Within DFT-PBE, AlCl3 (No. 12) is found to have a lattice parameter a of 6.027 Å, a length of lattice vector b of 10.437 Å, a lattice constant c of 7.055 Å and a β of 105.71 deg. Experiment gives it a = 5.914, b = 10.234, c = 6.148 Å (diffraction structure refinement, on the paper's own axes). Within rVV10, Mo is found to have a lattice parameter a of 3.186 Å. In the lab, it shows a = 3.15 Å (bcc, 298 K). Within r²SCAN+D3, rocksalt CsF (Fm-3m) is found to have a lattice parameter a of 5.981 Å. As measured, it has a = 6.02 Å (NaCl structure, 293 K). marcasite-type RuAs<sub>2</sub> was studied in r²SCAN+rVV10, where its lattice parameter a equals 5.424 Å, its length of lattice vector b equals 6.186 Å and its lattice constant c equals 2.988 Å. Experimentally, RuAs2 (Pnnm) has a = 5.428, b = 6.183, c = 2.969 Å (diffraction, on the paper's own axes). IrSi<sub>3</sub> (P6<sub>3</sub>mc) was studied in DFT-PBEsol, where its lattice parameter a equals 4.745 Å and its lattice constant c equals 6.292 Å. Experiment gives it a = 4.354, c = 6.628 Å (hexagonal). Within SCAN, α-Dy<sub>2</sub>S<sub>3</sub> is found to have a lattice parameter a of 7.267 Å, a length of lattice vector b of 3.857 Å and a lattice constant c of 15.123 Å. Experiment gives Dy2S3 (Pnma) a = 7.282, b = 3.878, c = 15.14 Å (295 K, powder X-ray diffraction, on the paper's own axes). Ta<sub>5</sub>Ge<sub>3</sub> (I4/mcm) was studied in DFT (LDA), where its lattice parameter a equals 6.553 Å and its lattice constant c equals 11.867 Å. In the lab, it shows a = 6.6, c = 12.01 Å (α, tetragonal). Within OFR2, D022 NbAl3 (I4/mmm) is found to have a lattice parameter a of 3.826 Å and a lattice constant c of 8.557 Å. As measured, it has a = 3.841, c = 8.609 Å (D0_22). InBr (Cmcm) was studied in HSEsol, where its lattice parameter a equals 4.476 Å, its length of lattice vector b equals 12.175 Å and its lattice constant c equals 4.548 Å. Experiment gives it a = 4.46, b = 12.39, c = 4.73 Å (diffraction, on the paper's own axes). Within HSE06+D3, Sn2Ta2O7 (Fd-3m) is found to have a lattice parameter a of 10.555 Å. As measured, it has a = 10.48 Å (diffraction). Within r²SCAN+rVV10, K<sub>2</sub>CeP<sub>2</sub>O<sub>8</sub> (I4<sub>1</sub>/amd) is found to have a lattice parameter a of 6.841 Å and a lattice constant c of 17.618 Å. Experimentally, K2CeP2O8 (I41/amd) has a = 7.032, c = 16.68 Å (diffraction). Within DFT-PBE, hcp Co (P6<sub>3</sub>/mmc) is found to have a lattice parameter a of 2.494 Å and a lattice constant c of 4.032 Å. In experiments on Co (P63/mmc), a = 2.51, c = 4.09 Å (hcp, 298 K). Within revTPSS, Ni2Si (Pnma) is found to have a lattice parameter a of 4.879 Å, a length of lattice vector b of 3.701 Å and a lattice constant c of 6.997 Å. As measured, it has a = 4.99, b = 3.72, c = 7.06 Å (diffraction, on the paper's own axes). Within DFT-PBEsol, Nd2Te3 (Pnma) is found to have a lattice parameter a of 12.208 Å and a lattice constant c of 11.741 Å. Experimentally, it has a = 12.186, b = 4.387, c = 11.869 Å (153 K, diffraction, on the paper's own axes). NbIr (P4/mmm) was studied in r²SCAN+rVV10, where its lattice parameter a equals 2.853 Å and its lattice constant c equals 3.860 Å. In experiments on it, a = 2.848, c = 3.859 Å (diffraction). A15 PbNb<sub>3</sub> (Pm-3n) was studied in DFT-PBE, where its lattice parameter a equals 5.371 Å. In the lab, PbNb3 (Pm-3n) shows a = 5.27 Å (Cr3Si type). chalcopyrite SnCdP<sub>2</sub> was studied in vdW-DF3-opt2, where its lattice parameter a equals 5.931 Å and its lattice constant c equals 11.636 Å. In experiments on it, a = 5.9, c = 11.513 Å (X-ray diffraction). Within vdW-DF2, tetragonal Na3SbS4 (P-421c) is found to have a lattice parameter a of 7.283 Å and a lattice constant c of 7.551 Å. As measured, it has a = 7.165, c = 7.29 Å (diffraction). Within BLYP, tetragonal gamma-AlLiO<sub>2</sub> is found to have a lattice parameter a of 5.259 Å and a lattice constant c of 6.306 Å. Experiment gives it a = 5.159, c = 6.27 Å (gamma, tetragonal, 345 K, powder neutron diffraction). Within vdW-DF2, AuCu3-type In<sub>3</sub>Tm is found to have a lattice parameter a of 4.795 Å. As measured, it has a = 4.561 Å (ordered Cu3Au type). Within optB88-vdW, B11 AuTi (P4/nmm) is found to have a lattice parameter a of 3.346 Å and a lattice constant c of 6.096 Å. In the lab, AuTi (P4/nmm) shows a = 3.33 Å (TiCu type (B11), room-temperature phase). awaruite (Ni<sub>3</sub>Fe) was studied in DFT-PBE, where its lattice parameter a equals 3.544 Å. In the lab, it shows a = 3.54 Å (L1_2). hexagonal CuS was studied in OFR2, where its lattice parameter a equals 3.755 Å and its lattice constant c equals 16.263 Å. Experiment gives CuS (P63/mmc) a = 3.8, c = 16.43 Å. CsGeB3O7 (Pna21) was studied in vdW-DF2, where its lattice parameter a equals 9.751 Å, its length of lattice vector b equals 10.011 Å and its lattice constant c equals 7.144 Å. Experimentally, it has a = 9.542, b = 9.823, c = 7.009 Å (293 K, diffraction, on the paper's own axes).